Formula; Space group; System; measured; Theory; Volume [Å³/atom]
B2NP; Pmm2; -; -; PBE+D3(BJ); 12
Nb6CN2; P312; -; -; SevenNet-0 (machine-learned potential); 14
CuAu-I Ga0.5Al0.5As; -; -; -; GFN1-xTB (tight binding); 23
Pb3SnTe4; P4/mmm; (001) in-plane biaxial strain of -1.2%; -; GFN1-xTB (tight binding); 28
cubic perovskite cesium strontium fluoride; -; -; -; WC; 21
Ta2Mo2GeSi7; Imm2; -; -; r2SCAN; 14
ordered Mg0.5Zn0.5Se; P3m1; -; -; vdW-DF-cx; 25
A15 Nb3Sb; -; (111) in-plane biaxial strain of -2%; unstrained Nb3Sb (Pm-3n): volume 18.19 Å³/atom (diffraction); r2SCAN; 18
Co3NiSi8; Cmmm; +1% biaxial strain in the (001) plane; -; LDA; 13
RuSi2; Fm-3m; -; -; r2SCAN+rVV10; 15
GaVS4; Cmmm; -; -; PBEsol; 18
NbW2MoSe8; Imm2; +1.5% biaxial strain in the (010) plane; -; PBE+D3(BJ); 21
In4Al2P3Sb3; P3m1; -; -; MACE-MPA-0 (machine-learned potential); 29
NbRu3O8; Cmmm; at 4 GPa; -; GFN1-xTB (tight binding); 10
Ga2S3; P-3m1; -; Ga2S3 (Cc): volume 21.34 Å³/atom (294 K, diffraction); PET-OMat-S+D3(BJ) (machine-learned potential); 19
CaMg2Bi2; P-3m1; -; volume 29.76 Å³/atom (diffraction); WC; 30